Calculated properties

DFT (PBE) run on Nb2V2GeSi (P4mm), on the lattice of Hf2V2GeSi finished: density of electronic states g(E) within roughly 0.2 eV on either side of the Fermi level = 0.583 states/eV per atom
DFT (PBEsol) run on ordered Ge₀.₁₂₅Si₀.₈₇₅ (No. 146) finished: density of electronic states g(E) within roughly 0.2 eV on either side of the Fermi level = 0.120 states/eV per atom
r²SCAN+rVV10 run on TiZrHfN₃ (No. 44), -0.8% uniaxial deformation along [100] finished: density of electronic states g(E) within roughly 0.2 eV on either side of the Fermi level = 0.385 states/eV per atom
vdW-DF run on NbZrC₂ (No. 123) finished: density of electronic states g(E) within roughly 0.2 eV on either side of the Fermi level = 0.332 states/eV per atom, mean magnitude of the group velocity on the Fermi surface = 6.405 10⁵ m/s, Voigt–Reuss–Hill shear modulus = 180.9 GPa, VRH Young's modulus = 435.2 GPa, elastic stiffness coefficient c11 = 471.2 GPa, elastic stiffness coefficient c12 = 150.1 GPa; vs observed: Zr0.5Nb0.5C (alloy, Fm-3m): Young's modulus = 451 GPa (before irradiation)
LDA (VWN) run on ZrSeTe (No. 156) finished: density of electronic states g(E) within roughly 0.2 eV on either side of the Fermi level = 0.270 states/eV per atom, mean magnitude of the group velocity on the Fermi surface = 4.247 10⁵ m/s
DFT (PBE) run on VAg₄O₄ (No. 82), (100) in-plane biaxial strain of -0.5% (remark: doubtful) finished: density of electronic states g(E) within roughly 0.2 eV on either side of the Fermi level = 0.198 states/eV per atom
PBE+D3 run on In (I4/mmm) finished: density of electronic states g(E) within roughly 0.2 eV on either side of the Fermi level = 0.438 states/eV per atom, mean magnitude of the group velocity on the Fermi surface = 15.04 10⁵ m/s
WC run on La2NiSiO6 (P4/mmm) (remark: not the ground state) finished: density of electronic states g(E) within roughly 0.2 eV on either side of the Fermi level = 0.162 states/eV per atom, degree of spin polarisation around E_F = -49.83 %, maximum site-projected spin moment = 0.511 μB
GFN1-xTB (tight binding) run on WNbS₃Se (No. 156) finished: density of electronic states g(E) within roughly 0.2 eV on either side of the Fermi level = 0.771 states/eV per atom, elastic stiffness coefficient c11 = 152.2 GPa, elastic stiffness coefficient c12 = 34.18 GPa, elastic stiffness coefficient c13 = 14.13 GPa, elastic stiffness coefficient c33 = 107.4 GPa, elastic stiffness coefficient c44 = -0.38 GPa
revPBE run on GaCuOSe (No. 160), at a pressure of 1.5 GPa finished: density of electronic states g(E) within roughly 0.2 eV on either side of the Fermi level = 0.384 states/eV per atom, mean magnitude of the group velocity on the Fermi surface = 3.021 10⁵ m/s
r2SCAN meta-GGA run on TiBiO₃ (No. 221) finished: density of electronic states g(E) within roughly 0.2 eV on either side of the Fermi level = 0.463 states/eV per atom
DFT (PBE) run on AuAgSr₂P₂ (No. 187) (remark: doubtful) finished: density of electronic states g(E) within roughly 0.2 eV on either side of the Fermi level = 0.035 states/eV per atom
r2SCAN meta-GGA run on NiCoGeSi (No. 4) finished: density of electronic states g(E) within roughly 0.2 eV on either side of the Fermi level = 0.421 states/eV per atom
DFT-LDA run on ZrTi2VSi4 (Pmmm), at 6 GPa finished: density of electronic states g(E) within roughly 0.2 eV on either side of the Fermi level = 0.568 states/eV per atom
r²SCAN+rVV10 run on WVO₅ (No. 107), at a pressure of 7.5 GPa finished: density of electronic states g(E) within roughly 0.2 eV on either side of the Fermi level = 0.292 states/eV per atom
LAK run on CuPdCoFe (No. 47), (001) in-plane biaxial strain of -3% finished: density of electronic states g(E) within roughly 0.2 eV on either side of the Fermi level = 0.505 states/eV per atom, mean magnitude of the group velocity on the Fermi surface = 3.991 10⁵ m/s, degree of spin polarisation around E_F = -60.03 %, maximum site-projected spin moment = 3.198 μB
MS2 run on Ru₄YLaP₄ (No. 12) finished: density of electronic states g(E) within roughly 0.2 eV on either side of the Fermi level = 0.370 states/eV per atom
DFT (PBEsol) run on terbium monoarsenide (TbAs) (No. 225), +0.5% uniaxial deformation along [110] finished: density of electronic states g(E) within roughly 0.2 eV on either side of the Fermi level = 3.026 states/eV per atom, mean magnitude of the group velocity on the Fermi surface = 0.481 10⁵ m/s, degree of spin polarisation around E_F = -95.65 %, maximum site-projected spin moment = 5.800 μB, E_strain = 0.139 meV atom⁻¹, uniaxial stress (tension positive) = 0.529 GPa; vs observed: unstrained TbAs (Fm-3m): ordered moment = 7.7 μB (powder, for Tb, neutron diffraction)
r2SCAN meta-GGA run on CaNS₃ (No. 148) finished: density of electronic states g(E) within roughly 0.2 eV on either side of the Fermi level = 0.139 states/eV per atom
DFT (PBEsol) run on PtCoFe₂ (No. 187), at the lattice parameters of Fe₂CoNi finished: density of electronic states g(E) within roughly 0.2 eV on either side of the Fermi level = 1.659 states/eV per atom, mean magnitude of the group velocity on the Fermi surface = 2.410 10⁵ m/s, degree of spin polarisation around E_F = 33.50 %, maximum site-projected spin moment = 1.694 μB
DFT (PBEsol) run on ZrAlCN (No. 123), (001)-plane biaxial strain: +1.5%, cell clamped out of plane finished: density of electronic states g(E) within roughly 0.2 eV on either side of the Fermi level = 0.250 states/eV per atom, E_strain = 8.771 meV atom⁻¹, average in-plane stress (σ_xx + σ_yy)/2 (tensile > 0) = 8.366 GPa
DFT-LDA run on RuNi3Si4 (Pm), +1% biaxial strain in the (001) plane, other dimensions held finished: density of electronic states g(E) within roughly 0.2 eV on either side of the Fermi level = 0.240 states/eV per atom
DFT (PBEsol) run on In4CN3 (Pm-3m) finished: density of electronic states g(E) within roughly 0.2 eV on either side of the Fermi level = 0.317 states/eV per atom
DFT (PBE) run on NbSi₄C₅ (No. 119), +1% uniaxial deformation along [001] finished: density of electronic states g(E) within roughly 0.2 eV on either side of the Fermi level = 0.315 states/eV per atom, E_strain = 0.937 meV atom⁻¹, uniaxial stress (tension positive) = 2.711 GPa